First-principles data

compound, space group, system, method, remark, result, measured
Co2Ru4Ni6Cu3, C2/m, -0.75% [010] uniaxial strain, PBEsol, -, magnetic moment per atom 0.24 μ_B/atom, -
CuTlSeS, P-4, -, PBEsol, -, cell volume per atom 23.4 Å^3/atom, -
SrSbVO5, P-1, -2% biaxial strain in the (100) plane, PBEsol, -, hole conductivity effective mass (directional harmonic mean) 1.647 m_0; energy difference ΔE with respect to the unstrained lattice 3.635 meV/atom; mean in-plane stress σ∥ (positive = tensile) -1.731 GPa, -
ordered Hf0.5Zr0.5SSe, P3m1, -, RPA@r2SCAN, -, energy relative to the ordered Cm structure -0.573 meV/atom, -
BeAg2SnTe4, P1, -, MACE-MPA-0 (machine-learned potential), -, vt (polycrystal) 1.452 km s⁻¹; Debye temperature derived from elastic moduli 154.7 K, -
C10H12P2O4, P-1, -, r2SCAN+D3(BJ), -, average electron effective mass 1.54 m_0, -
ScIrRu2, P4/mmm, -, LDA, -, heat of formation -0.24 eV per atom, -
Ti5In11, P4mm, -, LDA, -, electronic DOS in a window of about ±0.4 eV centered on the Fermi energy 0.584 states/eV per atom, -
YWO4, I4_1/a, -, r²SCAN, -, electronic DOS in a window of about ±0.4 eV centered on the Fermi energy 0.488 states/eV per atom, -
Ti4RuAu, P4/mmm, +1.2% [001] uniaxial strain, PET-OMat-S (machine-learned potential), -, cell volume per atom 16.4 Å^3/atom, -
ZrMn2Zn3, P4/mmm, -1% biaxial strain in the (001) plane, r²SCAN, -, lattice constant a 3.088 Å; cell parameter along the c axis 9.772 Å; crystallographic density Dx 7.081 g/cm3; avg. NN distance rNN 2.686 Å; shortest center-to-vertex distance in the Zn coordination polyhedron 2.641 Å; longest center-to-vertex distance in the Zn coordination polyhedron 3.088 Å, -
ε-FeSi, P2_13, -, PBEsol, -, polycrystalline longitudinal elastic wave velocity vl 8.205 km s⁻¹; vt (polycrystal) 4.798 km s⁻¹; Debye temperature derived from elastic moduli 719.4 K, Debye temperature = 515 K (calorimetric)
Rh3Al, Pmmn, -, vdW-DF, doubtful: it includes the strain energy of another functional's geometry, heat of formation -0.42 eV per atom, -
Lu2Pt2In, P4/mbm, cell parameters taken from Y2Pt2In, PBEsol, -, compression modulus 94 GPa, -
TaCo2B, P2_1/c, -, LDA, doubtful: it includes the strain energy of another functional's geometry, heat of formation -0.58 eV per atom, -
Mo2Ru3Ni3, P-6m2, -, PET-OMat-S (machine-learned potential), -, heat of formation -0.03 eV per atom, -
Cd3ZnS2Te2, R3m, -, HISS+SOC, -, calculated E_gap 0.99 eV, -
FeSn2C6P6, P-31m, -, r2SCAN+rVV10, -, lowest zone-centre optic mode frequency (negative when imaginary) 27.77 1/cm, -
ordered Hg0.75Zn0.25S0.5Se0.5, P3m1, -, LAK, -, cell volume per atom 27.5 Å^3/atom, -
CH6BF4N3, R3m, P = 2 GPa, PET-OMat-S+D3(BJ) (machine-learned potential), without LO-TO splitting, top zone-centre optical mode 3553 1/cm, -
PtCu5Al4, P3m1, -3.6% (0001) biaxial strain, EAM (force field), -, energy difference ΔE with respect to the unstrained lattice 20.32 meV/atom; mean in-plane stress σ∥ (positive = tensile) -6.736 GPa, -
ordered Cs0.5Na0.5Br, P4/nmm, -0.75% (001) biaxial strain, r²SCAN, doubtful, hole conductivity effective mass (directional harmonic mean) 1.306 m_0, -
ZrS, P4/nmm, -1% uniaxial strain along [100], r²SCAN, -, cell volume per atom 18.0 Å^3/atom, unstrained ZrS (P4/nmm): volume = 19.88 Å³/atom (diffraction)
HfIr2Cu, P4/mmm, -, PET-MAD-S 1.6 (machine-learned potential), -, lowest zone-centre optic mode frequency (negative when imaginary) 95.48 1/cm, -